Within r2SCAN+U, VBiO<sub>3</sub> [No. 14] is found to have an energy above hull of 57 meV/atom, a density of 8.51 g/cm³ and a formation energy with spin-orbit coupling of -1.829 eV/atom. Within r2SCAN meta-GGA, HfZrAs [Pnma] is found to have a quadrupole coupling size (Zr) of 2.90 MHz, a highest NQR line (Zr) of 0.836 MHz, a field gradient Vzz (As) of 6.79 ×10²¹ V/m², a field gradient's asymmetry (As) of 0.24, a quadrupole coupling size (As) of 51.0 MHz and a highest NQR line (As) of 25.8 MHz. AlInCu<sub>2</sub>S<sub>4</sub> [No. 121] was studied in r2SCAN shifted to the HSE06 gap, where its computed onset above band gap equals 0.04 eV, its onset of direct absorption at 10 per μm equals 3.02 eV, its direct absorption at 589 nm equals 3.1 per μm and its efficiency of an ideal solar cell 0.5 μm thick by direct absorption equals 25.3 %. PdCsPS<sub>4</sub> [No. 140] was studied in r2SCAN+rVV10 shifted to the HSE06 gap, where its refractive index at long wavelengths equals 2.03, its electronic permittivity equals 4.13, its refractive index at 589 nm equals 2.13, its birefringence at long wavelengths equals 0.397, its birefringence at 589 nm equals 0.513 and its Abbe number equals 12. Within r2SCAN meta-GGA, Sb-121 Moessbauer spectrometry of Au<sub>3</sub>Tm<sub>3</sub>Sb<sub>4</sub> [No. 220] is found to have an isomer shift against InSb (Sb) of 0.47 mm/s, a quadrupole coupling (Sb) of 9.58 mm/s, a field gradient Vzz (Sb) of -21.8 ×10²¹ V/m² and a field gradient's asymmetry (Sb) of 0.00. ordered Cs<sub>0.4</sub>Rb<sub>0.6</sub>H [No. 12] was studied in r2SCAN+rVV10 shifted to the HSE06 gap, where its refractive index at long wavelengths equals 1.65, its electronic permittivity equals 2.74, its refractive index at 589 nm equals 1.71, its birefringence at long wavelengths equals 0.011, its birefringence at 589 nm equals 0.013 and its Abbe number equals 16. C<sub>24</sub>H<sub>18</sub>Cl<sub>4</sub>Mn<sub>2</sub>N<sub>12</sub> [No. 2] was studied in r2SCAN+rVV10, where its bulk over shear modulus equals 3.17, its longitudinal sound speed equals 3.49 km/s, its transverse sound speed equals 1.64 km/s, its mean sound speed equals 1.85 km/s, its Debye temperature equals 244 K and its minimum lattice thermal conductivity equals 0.74 W/(m K). Within r2SCAN meta-GGA, GaZn<sub>2</sub>La [No. 194] is found to have an electrons per atom (filled shells, Ga 4s) of 1.4, a band centre from the Fermi level (filled shells, Ga 4s) of -6.72 eV, an electrons per atom (filled shells, Ga 4p) of 3.1 and a band centre from the Fermi level (filled shells, Ga 4p) of -2.55 eV. Within r2SCAN meta-GGA, In<sub>5</sub>Rh<sub>4</sub>Ni [No. 123] is found to have a field gradient Vzz (Ni) of -1.41 ×10²¹ V/m², a field gradient's asymmetry (Ni) of 0.00, a quadrupole coupling size (Ni) of 5.54 MHz and a highest NQR line (Ni) of 2.77 MHz. Sn<sub>4</sub>Ga<sub>2</sub>Ca<sub>3</sub> [No. 12] was studied in r2SCAN meta-GGA, where its elastic constant (C11) equals 52.7 GPa, its elastic constant (C12) equals 42.7 GPa, its elastic constant (C13) equals 26.3 GPa, its elastic constant (C22) equals 88.4 GPa, its elastic constant (C23) equals 26.7 GPa and its elastic constant (C33) equals 73.7 GPa. Within r2SCAN meta-GGA, In<sub>2</sub>Ir<sub>2</sub>RhMgY<sub>3</sub> [No. 38] is found to have a field gradient Vzz (Mg) of -0.69 ×10²¹ V/m², a field gradient's asymmetry (Mg) of 0.66, a quadrupole coupling size (Mg) of 3.30 MHz, a highest NQR line (Mg) of 0.924 MHz, a field gradient Vzz (Rh) of -7.72 ×10²¹ V/m² and a field gradient's asymmetry (Rh) of 0.04. Cu<sub>3</sub>CaP<sub>2</sub> [No. 12] was studied in r2SCAN meta-GGA, where its elastic constant (C46) equals 2.6 GPa. Within r2SCAN+U, Mn<sub>2</sub>Sr<sub>3</sub>O<sub>6</sub> [No. 167] is found to have a hole mass (in the ab plane) of 10 m_e and a hole mass (along c) of 2.0 m_e. Within r2SCAN meta-GGA, Ga<sub>3</sub>ZrSc<sub>2</sub> [No. 65] is found to have a mean Bader basin volume (Sc) of 12.3 Å³, a mean Bader basin volume (Zr) of 17.2 Å³ and a mean Bader basin volume (Ga) of 23.5 Å³. GaHo [No. 63] was studied in r2SCAN meta-GGA, where its interband ε2 (3 eV) equals 9.9 and its interband ε2 (5 eV) equals 11. Within r2SCAN+rVV10, TaSeAt [No. 216] is found to have a mean Bader charge (Ta) of 1.30 e, a mean Bader charge (Se) of -0.87 e and a mean Bader charge (At) of -0.43 e. Experiment gives MnFeCoAl (F-43m) a saturation moment per atom of 0.775 μB (5 K, SQUID magnetometry). Within r2SCAN + SOC, MnFeCoAl [F-43m] is found to have a spin magnetisation of 0.73 T. Within r2SCAN shifted to the HSE06 gap, AgLa<sub>3</sub>SiS<sub>7</sub> [No. 173] is found to have a refractive index at long wavelengths of 2.52, an electronic permittivity of 6.35, a refractive index at 589 nm of 2.67, a birefringence at long wavelengths of 0.031, a birefringence at 589 nm of 0.039 and a Abbe number of 13. NiP<sub>3</sub>O<sub>9</sub> [No. 2] was studied in r2SCAN+U, where its distance to the next valence band of its spin equals 0.00 eV. Within r2SCAN meta-GGA, Sn<sub>6</sub>Co<sub>4</sub>Sc [No. 121] is found to have a net moment of 0.13 μB per atom. Within r2SCAN meta-GGA, In<sub>4</sub>Ag<sub>2</sub>Zr<sub>3</sub> [No. 12] is found to have a states at the Fermi level of 0.41 per eV per atom. Within r2SCAN+rVV10, C<sub>17</sub>H<sub>12</sub>N<sub>2</sub>O [No. 2] is found to have a mean Bader basin volume (C) of 10.5 Å³, a mean Bader basin volume (H) of 6.4 Å³, a mean Bader basin volume (O) of 13.3 Å³ and a mean Bader basin volume (N) of 22.0 Å³. Pd<sub>2</sub>MgAs [No. 62] was studied in r2SCAN meta-GGA, where its interband ε2 (0.5 eV) equals 60, its interband ε2 (0.75 eV) equals 32, its interband ε2 (1 eV) equals 25, its interband ε2 (1.25 eV) equals 23, its interband ε2 (1.5 eV) equals 17 and its interband ε2 (2 eV) equals 14. VKRb<sub>2</sub>F<sub>6</sub> [No. 12] was studied in HSE06 hybrid DFT, where its computed band gap equals 3.68 eV. Within r2SCAN meta-GGA, HfFe<sub>2</sub>Si [No. 63] is found to have a net moment of 0.00 μB per atom. Within r2SCAN+U, vanadium(III) phosphate (VPO<sub>4</sub>) [No. 62] is found to have a bulk over shear modulus of 1.75, a longitudinal sound speed of 7.58 km/s, a transverse sound speed of 4.32 km/s, a mean sound speed of 4.80 km/s, a Debye temperature of 642 K and a minimum lattice thermal conductivity of 1.8 W/(m K). Within r2SCAN+U, Mn<sub>3</sub>Tl<sub>2</sub>F<sub>8</sub> [No. 12] is found to have a computed band gap of 3.12 eV. CaAgF5 [P-1] was studied in r2SCAN meta-GGA, where its nearest neighbours (Ag–F) equals 1.92 Å and its nearest neighbours (Ca–F) equals 2.16 Å. Within r2SCAN meta-GGA, ZrTiSi4 [Amm2] is found to have a mean interband ε2 from 800 to 2500 nm of 33. Within r2SCAN+rVV10, SbSe [Imm2] is found to have a computed band gap of 0.00 eV. Within r2SCAN+U shifted to the HSE06 gap, RbCeSn2Br8 [P-1] is found to have a refractive index at 589 nm (at 40° from a) of 1.84, a refractive index at 589 nm (at 27° from c) of 1.90 and a refractive index at 589 nm (at 48° from b) of 1.92. SnPt<sub>4</sub>Sr<sub>2</sub>As<sub>3</sub> [No. 115] was studied in r2SCAN meta-GGA, where its states at the Fermi level equals 0.60 per eV per atom.